Crystal	Symmetry	Method	Cell volume per atom [Å³/atom]	experiment
Fe2Br5F	C2/c	r2SCAN+U+rVV10	26.0	-
Rb3NiS3	C2/m	r2SCAN meta-GGA	30.7	-
tetragonal CsN3	I4/mcm	HSE06 hybrid DFT	22.6	-
Al2Ga3Ba3Si	P-6m2	r2SCAN meta-GGA	28.9	-
RbAlC2O6	R-3m	r2SCAN+rVV10	11.6	-
YH2S2I	P2_1/m	r2SCAN+D4	20.8	-
ZnLiSbO4	Imma	r2SCAN meta-GGA	11.0	-
MgTiRh2	Fm-3m	r2SCAN meta-GGA	14.5	-
Nb2MoB4	Immm	r2SCAN meta-GGA	10.2	-
Os2RaO6	P4_12_12	r2SCAN meta-GGA	14.2	-
HP-Bi2O3	P31c	r2SCAN+D4	15.7	Bi2O3 (P-421c): volume 16.91 Å³/atom (diffraction)
NaMn2O4	Pmmn	r2SCAN+U	11.9	-
NiCr2O7 (nickel dichromate)	P2_1	r2SCAN+U	14.9	-
Be9Cu8Zr2	R-3m	r2SCAN meta-GGA	10.9	-
K3La3Sb4	I-43d	r2SCAN+rVV10	40.8	-
AlAuNi2	P4/mmm	r2SCAN meta-GGA	12.7	-
HfW4C5	P63/mmc	r2SCAN meta-GGA	10.9	-
C16 FeZr2	-	DFT (PBE)	18.7	volume 19.01 Å³/atom (diffraction)
V3Mn3O8	C2/m	r2SCAN meta-GGA	10.9	-
hexagonal antiperovskite Ba3NaN	-	DFT (PBE)	43.4	-
CuPt-ordered In0.5Ga0.5P	R3m	r2SCAN+rVV10	22.8	-
OsCaSiO5	C2/c	r2SCAN meta-GGA	11.8	-
N3S4Br	Cmcm	r2SCAN+D4	20.7	-
Re4Sr11O24	I4_1/a	r2SCAN meta-GGA	14.1	-